DFT results

MACE-MPA-0 (machine-learned potential) gives SnSi5C6 (R3) a lowest optical phonon at the zone centre (negative if imaginary) of 173.0 cm⁻¹.

MACE-MPA-0 (machine-learned potential) gives Ni2CoRuSi8 (R-3m) (remark: without LO-TO splitting) a top optical phonon of 343 cm-1.

rev-vdW-DF2 predicts that SrGeCl4 (P4/nmm) has a computed smallest direct gap of 3.142 eV.

PET-OMat-S (machine-learned potential) predicts that L10 FeNi has a lowest optical phonon at the zone centre (negative if imaginary) of 203.2 cm⁻¹.

Experiment gives unstrained Sb2SeTe2 (R-3m) a volume of 30.32 Å³/atom (302 K, diffraction). PET-OMAD-S+D3(BJ) (machine-learned potential) predicts that Sb2SeTe2 (C2/m) (+0.5% biaxial strain in the (001) plane) has a volume of 28.0 Å³/atom.

Measurements on SnS (Fm-3m) find a volume of 24.39 Å³/atom (diffraction). PBEsol predicts that rock-salt SnS (Fm-3m) has a volume of 23.7 Å³/atom.

PBE gives Nb2Zr4N3 (C2/m) (on the lattice of Ta4Nb2N3) a mean distance to the nearest neighbour of 2.148 Å and a mean distance from the Zr site to its 3 nearest neighbours of 2.176 Å.

PET-OMat-S (machine-learned potential) gives Sn2GeSi5 (R3m) an energy of formation of 0.13 eV/atom.

MACE-MPA-0 (machine-learned potential) predicts that AsGa2Al3N6 (Cm) (remark: without LO-TO splitting) has a top optical phonon of 728 cm-1.

SCAN predicts that AlCo2Ti (P4/mmm) (-0.8% uniaxial strain along [001]) has a density of states within about 0.2 eV of the Fermi level of 0.679 states/eV per atom and a mean Fermi velocity of 2.955 10⁵ m/s.

PBE gives GaIn3S4 (Cmmm) (remark: doubtful: it includes the strain energy of another functional's geometry) an energy of formation of -0.45 eV/atom.

PBEsol predicts that Re2AuNaO8 (I-4) has a lowest optical phonon at the zone centre (negative if imaginary) of 41.91 cm⁻¹.

PBEsol gives SnSi6C7 (R3m) (+3% uniaxial strain along [1-100]) an energy relative to the unstrained cell of 12.22 meV/atom and a uniaxial stress, positive in tension of 11.74 GPa.

PBE predicts that Al2LuLaO6 (I-42m) (+3.6% uniaxial strain along [001], other dimensions held) has a hole mass (harmonic mean over directions) of 0.943 m_e and a uniaxial stress, positive in tension of 11.58 GPa.

r2SCAN gives Co7Ti4Ge3Si3 (R3m) (-3% biaxial strain in the (0001) plane) a computed band gap of 0.00 eV.

r2SCAN predicts that BiGe2SbSe5 (P3m1) has a hole mass (harmonic mean over directions) of 0.136 m_e.

PBE gives Ti2Ni2P3F3 (R3) an energy of formation of -1.32 eV/atom.

As measured, Al0.5Ga1.5O3 (alloy, monoclinic beta, C2/m) has a band gap of 5.15 eV (film, XPS energy loss onset). PBE0@PBE predicts that Ga3AlO6 (R3) (+2% biaxial strain in the (0001) plane, other dimensions held) has a computed smallest direct gap of 4.957 eV.

PBE predicts that Sn2HgAu9 (C2) (+1% biaxial strain in the (001) plane) (remark: doubtful) has an energy relative to the unstrained cell of 1.130 meV/atom.

PBEsol gives bromellite (beryllium monoxide) (+1% uniaxial strain along [11-20]) a mean transverse strain of -0.202 %.

PET-OMat-S (machine-learned potential) predicts that Mg2Hg4S3Te3 (P3m1) has an elastic constant C44 of 11.37 GPa, a Poisson's ratio (Hill average) of 0.342, a longitudinal speed of sound in a polycrystal of 3.090 km/s, a transverse speed of sound in a polycrystal of 1.514 km/s and an elastic Debye temperature of 162.0 K.

WC gives Pb2SnSe2Te (P3m1) (at 1.5 GPa) (remark: doubtful: the gap is so narrow that the bands may be crossed or inverted) a computed smallest direct gap of 0.135 eV.

PBEsol gives zinc-blende gallium mononitride (F-43m) (+1.5% uniaxial strain along [111], other dimensions held) a mean distance to the nearest neighbour of 1.954 Å, a shortest distance from Ga to its first shell of neighbours of 1.954 Å and a longest distance from Ga to its first shell of neighbours of 1.966 Å.

PBE predicts that HgCdSSe (P3m1) (remark: without LO-TO splitting) has a top optical phonon of 257 cm-1.